GGA-PBEsol run on hexagonal SrMnO3 in No. 194, +2.4% [1-100] uniaxial strain (remark: not the ground state) finished: mean atomic volume = 11.7 A^3/atom [experiment: unstrained SrMnO3 (P63/mmc): volume 11.64 Å³/atom (diffraction)]
LDA run on InF3 in No. 221 finished: mean atomic volume = 17.4 A^3/atom [experiment: InF3 (R-3c): volume 15.19 Å³/atom (diffraction)]
MACE-MPA-0+D3(BJ) (machine-learned potential) run on ordered Mg0.25Cd0.25Zn0.5O in No. 160, +0.75% biaxial strain parallel to (11-20) finished: mean atomic volume = 13.2 A^3/atom
PET-OMat-S (machine-learned potential) run on MnFeCo2Ni4 in No. 12 finished: mean atomic volume = 11.1 A^3/atom